DFT results

## SrLa2Sc2O7 [I4/mmm]
r²SCAN results
shear modulus μ: 76 GPa
Young's modulus E: 194 GPa

## NbScSb [I4/mmm, #139]
r²SCAN results
E_form: -0.7 eV per atom

## Mg2Si [Fm-3m], start: r²SCAN
GW (G0W0@r²SCAN) results
computed bandgap: 0.8 eV
experiment: band gap 0.77 eV (cubic)

## MoVO₂ [Pc, #7]
r²SCAN+U results
B0: 153 GPa

## MgSn(BO3)2 [R-3]
a fit to the RPA's screening (on r²SCAN's bands) results
inverse range of the dielectric screening: 1.49 Å⁻¹

## TaNaO₂ [P6₃/mmc, #194]
HSE06 results
computed minimum direct energy gap: 2.38 eV

## half-Heusler MgLiSb
r²SCAN+rVV10 results
ρ_calc: 3.51 g/cc
energy above the lowest-energy combination of other phases: -88 meV per atom
crystal binding energy relative to isolated atoms: 2.76 eV per atom

## HfCu₂K₂Se₄ [C2/m, #12]
HSE06 results
computed minimum direct energy gap: 0.66 eV
computed band gap in the presence of spin-orbit coupling: 0.65 eV

## Bi₃Tb₄Te(001) surface [I4/mmm, #139]
r²SCAN results
Ead (intact H₂O, r2SCAN): -0.89 eV

## BaSiP₂O₈ [C2/m, #12]
an estimate of Ce³⁺'s light (r²SCAN+U ΔSCF and a learned potential's force constants, scaled to measurement) results
estimated Ce³⁺ 5d–4f photoluminescence (PL) energy: 3.99 eV

## Cd₄NaAs₃(10-17) surface [R-3m, #166]
r²SCAN results
remark: perhaps lowered by a distortion
γ_surf: 0.4 J/m2

## Co2Te3O8 [C2/c]
PBEsol results
E_form: -0.9 eV per atom
experiment: formation enthalpy -1514 kJ/mol (powder, 298.15 K, acid-solution calorimetry in 5 N HCl)

## Ga₂SrSe₄ [Cccm, #66], neutral gallium-site vacancy (V_Ga), at the Ga-rich extreme
r²SCAN+rVV10 results
formation energy E_f: 4.3 eV

## ordered W₀.₆₂₅Mo₀.₃₇₅ [P4/mmm, #123]
r²SCAN+rVV10 results
B0: 310 GPa

## AlTi₃N [P4/mbm, #127]
r²SCAN results
mean atomic volume: 14 A^3/atom

## BiSbSe₃ [Pnma, #62], titanium substituting for bismuth (Ti_Bi)
the study of a defect in HSE06 (with r²SCAN+rVV10's lattice and size correction) results
HSE06 donor charge transition level below the conduction band minimum: 0.78 eV
HSE06 energy separation between the deepest defect level and the nearest band edge: 0.65 eV

## SrNi₂As₂O₈ [R-3, #148]
r²SCAN+U results
computed bandgap: 3.7 eV

## ordered Mg₀.₈Zn₀.₂O [C2/m, #12]
G0W0 with the Bethe-Salpeter equation (from r²SCAN) results
G0W0-BSE energy of the first direct exciton: 6.41 eV
computed binding energy of the exciton associated with the optical gap: 0.64 eV

## Rb₂CaC₂O₆ [R-3m, #166]
HSE06 results
computed bandgap: 6.5 eV

## BiAl₈In₃Sb₁₂ [P1, #1]
HSEsol results
mean atomic volume: 31 A^3/atom

## Ag₈Hg₃Ge₄MoO₁₆(001) surface [C2, #5]
r²SCAN results
γ_surf: 0.3 J/m2

## Ta₂MgSr₃O₉ [P-3m1, #164]
r²SCAN results
B0: 155 GPa

## Au₃Ag₃Li(171) surface [Cmmm, #65]
the study of adsorption in HSE06 (starting from r²SCAN's structures) results
energy of adsorption of COOH from the Heyd–Scuseria–Ernzerhof (HSE06) functional: -0.52 eV
energy of adsorption of HCOO from the Heyd–Scuseria–Ernzerhof (HSE06) functional: -1.60 eV
HSE06 adsorption energy difference (COOH minus HCOO): 1.083 eV

## In₂ZnTeS₃ [P2/m, #10]
r²SCAN+rVV10 results
vacuum potential step across an isolated monolayer: 0.00 eV